Computed values

Q: What does DFT-r2SCAN give for fergusonite neodymium niobate?
A: The frequency-pressure slope of the highest phonon mode is 2.4 cm-1/GPa, the Grüneisen parameter γ_i of the highest-wavenumber mode is 0.35 and the bulk modulus is 116 GPa.

Task: estimate the DFT-r2SCAN result for CaCuO2 [P4/mmm].
Answer: frequency-pressure slope of the highest phonon mode 6.7 cm-1/GPa, Grüneisen parameter γ_i of the highest-wavenumber mode 1.42, lowest mode Grüneisen constant from 50 cm-1 upwards 1.42 and bulk modulus 127 GPa
Experimentally, CaCuO2 (P4/mmm) has a bulk modulus of 96 GPa.

Task: estimate the DFT-r2SCAN result for In2PdLi [Fm-3m].
Answer: frequency-pressure slope of the highest phonon mode 6.8 cm-1/GPa, Grüneisen parameter γ_i of the highest-wavenumber mode 1.71, lowest mode Grüneisen constant from 50 cm-1 upwards 1.71 and bulk modulus 79 GPa

Q: What does DFT-r2SCAN give for Nb3SnS6 [P6_3/mcm]?
A: The frequency-pressure slope of the highest phonon mode is 4.1 cm-1/GPa, the Grüneisen parameter γ_i of the highest-wavenumber mode is 0.63, the lowest mode Grüneisen constant from 50 cm-1 upwards is 0.2 and the bulk modulus is 61 GPa.

Task: estimate the DFT-r2SCAN result for Y2Ti4O11 [C2/c].
Answer: frequency-pressure slope of the highest phonon mode 5.1 cm-1/GPa, Grüneisen parameter γ_i of the highest-wavenumber mode 0.84 and bulk modulus 135 GPa

Q: What does DFT-r2SCAN give for tetragonal silver indium sulfide?
A: The frequency-pressure slope of the highest phonon mode is 5.8 cm-1/GPa, the Grüneisen parameter γ_i of the highest-wavenumber mode is 1.05, the lowest mode Grüneisen constant from 50 cm-1 upwards is -0.4 and the bulk modulus is 59 GPa.
As measured, AgInS2 (I-42d) has a bulk modulus of 54.1 GPa (chalcopyrite).

Q: What does r2SCAN+rVV10 give for La3Te4 [I-43d]?
A: The frequency-pressure slope of the highest phonon mode is 4.6 cm-1/GPa, the Grüneisen parameter γ_i of the highest-wavenumber mode is 2.00, the lowest mode Grüneisen constant from 50 cm-1 upwards is 0.9 and the bulk modulus is 56 GPa.
As measured, it has a bulk modulus of 50 GPa (experimental value quoted in Table 1).

Q: What does DFT-r2SCAN give for ErTc2 [P63/mmc] (remark: In frozen waves, with the same functional and other k-points, the mode nearest to the one at 44 cm⁻¹ lies at 57, so that frequency is doubtful)?
A: The frequency-pressure slope of the highest phonon mode is 3.8 cm-1/GPa, the Grüneisen parameter γ_i of the highest-wavenumber mode is 2.62, the lowest mode Grüneisen constant from 50 cm-1 upwards is -0.1 and the bulk modulus is 183 GPa.

Task: estimate the DFT-r2SCAN result for Al4BaO7 [Pnma].
Answer: frequency-pressure slope of the highest phonon mode 5.1 cm-1/GPa, Grüneisen parameter γ_i of the highest-wavenumber mode 0.20 and bulk modulus 38 GPa

Task: estimate the DFT-r2SCAN result for tricopper silicide (Cu3Si) [Pm-3m].
Answer: frequency-pressure slope of the highest phonon mode 4.3 cm-1/GPa, Grüneisen parameter γ_i of the highest-wavenumber mode 2.49, lowest mode Grüneisen constant from 50 cm-1 upwards 2.04 and bulk modulus 164 GPa

Q: What does DFT-r2SCAN give for Al9NiCa [P6_3/mmc]?
A: The frequency-pressure slope of the highest phonon mode is 5.6 cm-1/GPa, the Grüneisen parameter γ_i of the highest-wavenumber mode is 1.23, the lowest mode Grüneisen constant from 50 cm-1 upwards is 0.73 and the bulk modulus is 79 GPa.

Task: estimate the DFT-r2SCAN result for PdCaF4 [I4/mcm].
Answer: frequency-pressure slope of the highest phonon mode 6.0 cm-1/GPa, Grüneisen parameter γ_i of the highest-wavenumber mode 0.98, lowest mode Grüneisen constant from 50 cm-1 upwards -0.4 and bulk modulus 85 GPa

Q: What does DFT-r2SCAN give for IrSrP [P2_13]?
A: The frequency-pressure slope of the highest phonon mode is 6.0 cm-1/GPa, the Grüneisen parameter γ_i of the highest-wavenumber mode is 1.58, the lowest mode Grüneisen constant from 50 cm-1 upwards is -0.1 and the bulk modulus is 108 GPa.

Task: estimate the DFT-r2SCAN result for orthorhombic nickel germanide [Pnma].
Answer: frequency-pressure slope of the highest phonon mode 3.0 cm-1/GPa, Grüneisen parameter γ_i of the highest-wavenumber mode 1.60, lowest mode Grüneisen constant from 50 cm-1 upwards 0.9 and bulk modulus 147 GPa

Task: estimate the DFT-r2SCAN result for copper chromium diselenide (CuCrSe2) [R3m].
Answer: frequency-pressure slope of the highest phonon mode 4.5 cm-1/GPa, Grüneisen parameter γ_i of the highest-wavenumber mode 1.27, lowest mode Grüneisen constant from 50 cm-1 upwards 1.27 and bulk modulus 82 GPa

Task: estimate the DFT-r2SCAN result for CaCr2Al20 [Fd-3m].
Answer: frequency-pressure slope of the highest phonon mode 7.3 cm-1/GPa, Grüneisen parameter γ_i of the highest-wavenumber mode 1.54, lowest mode Grüneisen constant from 50 cm-1 upwards 0.7 and bulk modulus 88 GPa